Mo2SSe3 (space group P-6m2) by GFN1-xTB (tight binding) (remark: doubtful: it relaxed to a cell whose proportions differ from the given one's by over 8%) -> theoretical E_gap 0.34 eV
Zr2AlS3 (space group P-3m1), 0.5 GPa by PBEsol -> theoretical E_gap 0.00 eV
CdZnTe2 (space group P3m1) by HSE06@PBE -> theoretical E_gap 1.35 eV
CrFeAl2Ge2 (space group P-4m2) by TPSS -> theoretical E_gap 0.00 eV
Ba2ZrTiO6 (space group Pmm2) by LDA -> theoretical E_gap 2.32 eV [expt.: Ba2ZrTiO6 (alloy, Pm-3m): band gap 3.3 eV (diffuse reflectance)]
hafnium(IV) telluride (HfTe2) (space group P-3m1), biaxially strained by +3.6% in the (0001) plane by PBE+D3(BJ) -> theoretical E_gap 0.00 eV
ZrTeO4 (space group Cmmm) by r2SCANh -> theoretical E_gap 2.04 eV
As (space group Im-3m), at 0.5 GPa by PW91 -> theoretical E_gap 0.00 eV [expt.: As (amorphous) at ambient pressure: band gap 1.18 eV (300 K)]
MgSn5O6 (space group P4mm), biaxially strained by +0.8% in the (001) plane by MS2 -> theoretical E_gap 0.42 eV
WMoS4, freestanding sheet by PBE0 -> theoretical E_gap 2.94 eV
RbLaF4 (space group R-3m), +1.6% biaxial strain in (0001), no Poisson relaxation by r²SCAN -> theoretical E_gap 7.41 eV
Mo2S3Se (space group P3m1) by HSE06@PBE -> theoretical E_gap 1.26 eV [expt.: Mo2S3Se (alloy, P63/mmc): optical gap 1.79 eV (1 layer, photoluminescence)]